AuPdRhZr in Pmmm, no. 47 / BEEF-vdW / theoretical energy band gap: 0.0 eV
Al3PSb2 in I-4m2, no. 119, at 6 GPa / AM05 / theoretical energy band gap: 0.8 eV
Sc4LaP4As in Imm2, no. 44 / r²SCAN / theoretical energy band gap: 0.0 eV
YTiNi4Ga2 in P-6m2, on the lattice of YScNi4Ga2 / SOGGA / theoretical energy band gap: 0.0 eV
ZnO in F-43m, +0.8% biaxial strain in the (110) plane / HSE06 / theoretical energy band gap: 2.2 eV [measured: unstrained ZnO (zinc blende, F-43m): band gap = 3.27 eV]
L12 AgPt3 in Pm-3m, no. 221 / HISS / theoretical energy band gap: 0.0 eV
Al2S3 in Cm / HSE06+D3(BJ) / theoretical energy band gap: 2.7 eV [measured: Al2S3 (P61): band gap = 4.1 eV]
Mn2CoSn in F-43m, -1% biaxial strain in the (111) plane / SCAN / theoretical energy band gap: 0.0 eV
GaSrH5 in P2_1, no. 4 / AK13 / theoretical energy band gap: 5.0 eV
Zn4S3Se in P-4m2 / BLYP+U / theoretical energy band gap: 2.0 eV
AlBN2 in R3m, no. 160, +0.75% shear deformation between [1-100] and [0001] / HSE06 / theoretical energy band gap: 4.2 eV
Ga2ScZr6C3 in C2/m, no. 12 / BEEF-vdW / theoretical energy band gap: 0.0 eV
AgMgBa in P4/nmm, no. 129 / HSE06 / theoretical energy band gap: 0.0 eV
LiIO3 in P63, -0.8% biaxial strain in the (0001) plane / M06-2X / theoretical energy band gap: 8.3 eV [measured: unstrained LiIO3 (P63): band gap = 4.37 eV (room-temperature experimental gap)]
ZnCuCoZr in F-43m, no. 216 / MS-B86bl / theoretical energy band gap: 0.0 eV
Ti5WC6 in P-6m2, no. 187, fixed WMo5C6 cell / HSE06 / theoretical energy band gap: 0.0 eV
InNb6Ti in Pm-3, no. 200 / HSE06 / theoretical energy band gap: 0.0 eV
ordered Al0.5In0.5O in I4mm, no. 107, -1% uniaxial strain parallel to [110] / HSE06 / theoretical energy band gap: 3.4 eV
CuMoV2 in P4/nmm, no. 129 / HSE12 / theoretical energy band gap: 0.0 eV
AlCd2AgTe4 in I-42m, no. 121, at 1.5 GPa / LDA / theoretical energy band gap: 0.8 eV
MgTi2Ta in Cmmm / r²SCAN / theoretical energy band gap: 0.0 eV
PtMo3NbTa3 in Pmmm, no. 47 / HSE06 / theoretical energy band gap: 0.0 eV
Hf2Ir in I4/mcm / AM05 / theoretical energy band gap: 0.0 eV
MoTaS3Te in P3m1, no. 156, biaxially strained by +2% in the (0001) plane / OFR2 / theoretical energy band gap: 0.0 eV
GaTl3O4Cl4 in Fmm2, no. 42 / r2SCAN+D4 / theoretical energy band gap: 1.3 eV
SnSi2 in I-4m2, no. 119, biaxially strained by -2% in the (001) plane / HSE06 / theoretical energy band gap: 0.8 eV
R-diniobium pentoxide in C2/m, no. 12 / HSE06+D3(BJ) / theoretical energy band gap: 3.8 eV [measured: Nb2O5 (phase not stated): band gap = 3.4 eV (approximate)]
Ba2ScO3F in P4/nmm, -1.6% uniaxial strain along [001] / PBEsol / theoretical energy band gap: 3.7 eV
Bi3S3O2 in I4/mmm, no. 139, +1.5% uniaxial strain parallel to [100] / r2SCAN+D3(BJ)-ATM / theoretical energy band gap: 0.4 eV
Ga6P2As3Sb in P3m1, no. 156 / r²SCAN (remark: doubtful: the gap is so narrow that the bands may be crossed or inverted) / theoretical energy band gap: 0.0 eV
TiTaMoAl in F-43m / HSE03 / theoretical energy band gap: 0.0 eV
AlBNP in P3m1, -1% uniaxial strain along [1-100] / HSE06 / theoretical energy band gap: 2.0 eV